DFT results

Within MACE-MPA-0 (machine-learned potential), Rb2LiScH6 (Fm-3m) (remark: without LO-TO splitting) is found to have a highest optical phonon frequency at Γ of 1158 1/cm.
Within PET-OMat-S (machine-learned potential), Sr2Ir4InGe3 (P-4m2, tetragonal) (remark: without LO-TO splitting) is found to have a highest optical phonon frequency at Γ of 247 1/cm.
Within r²SCAN, zinc-blende SiSn ((111)-plane biaxial strain: +1.5%, cell clamped out of plane) (remark: without LO-TO splitting) is found to have a highest optical phonon frequency at Γ of 342 1/cm.
KScNb2O6 (I-42m) was studied in SevenNet-l3i5 (machine-learned potential) (remark: without LO-TO splitting), where its highest optical phonon frequency at Γ equals 610 1/cm.
aluminium antimonide (Cmcm, orthorhombic) was studied in r²SCAN (remark: doubtful: it relaxed to a cell whose proportions differ from the given one's by over 8%; without LO-TO splitting), where its highest optical phonon frequency at Γ equals 257 1/cm. In the lab, AlSb (F-43m) shows a highest zone-centre phonon of 319 cm⁻¹ (infrared reststrahlen reflectivity).
Within MACE-MPA-0 (machine-learned potential), YScCu2O2Se2 (P4mm, tetragonal) (remark: without LO-TO splitting) is found to have a highest optical phonon frequency at Γ of 485 1/cm.
Ti2V2Si4As3P (I4mm) was studied in GGA-PBEsol (remark: without LO-TO splitting), where its highest optical phonon frequency at Γ equals 518 1/cm.
Rb2PdF3Cl (Amm2, orthorhombic) was studied in SevenNet-0 (machine-learned potential) (remark: without LO-TO splitting), where its highest optical phonon frequency at Γ equals 503 1/cm.